Calculated properties

PET-MAD-S 1.6+D3(BJ) (machine-learned potential) gives VLi3O4 (space group P2/c) a volume per atom of 8.2 Å3/atom. As measured, VLi3O4 (Pmn21) has a volume of 10.65 Å³/atom (diffraction). r²SCAN+rVV10 gives Sn3Ge3Se2Te4 (space group Cm) a formation energy from the elements of -0.20 eV per atom. GFN1-xTB (tight binding) gives Al5InP6 (space group C222) (ε_biax = -2.25% in the (001) plane) a strain energy of 7.066 meV atom⁻¹ and a half-trace of the in-plane stress tensor (compression negative) of -2.321 GPa. DFT-PBEsol gives weberite-type NbLa3O7 (space group Pnma) (ε_biax = +1.2% in the (100) plane) a calculated direct band gap of 3.039 eV. DFT-r2SCAN gives Cd2SSe (space group Pmmn) a relative energy vs. I41/amd ordering of -1.490 meV atom⁻¹. DFT-r2SCAN predicts that tetragonal CuSrO2 (+0.75% uniaxial deformation along [001]) has a density of states within about 0.2 eV of the Fermi energy of 0.173 states/eV per atom, an average vF of 6.934 10⁵ m/s, a strain energy of 0.379 meV atom⁻¹ and a uniaxial stress (+ tensile, − compressive) of 1.242 GPa. DFT-PBEsol predicts that TaSn2MnO8 (space group Immm) has a calculated band gap of 0.00 eV. DFT-PBEsol gives MoV2TaO6 (space group R3) (remark: doubtful) a volume per atom of 10.3 Å3/atom. DFT-r2SCAN gives Hg3ZnSe2Te2 (space group R3m) a calculated band gap of 0.00 eV. DFT-r2SCAN predicts that Ca2ScAuS6 (space group Fm-3m) has a crystal density of 3.769 g/cm^3, an average nearest-neighbor distance of 2.591 angstrom, a unit-cell edge length a of 9.678 angstrom and an average nearest-neighbor distance at the 12-coordinate Ca site of 3.422 angstrom. r²SCAN+rVV10 predicts that C5H5N3O (space group P-1) has a volume per atom of 9.2 Å3/atom. As measured, it has a volume of 9.55 Å³/atom (10 K, diffraction). DFT-r2SCAN predicts that SrTaNO2 (space group P4mm) has a volume per atom of 13.5 Å3/atom.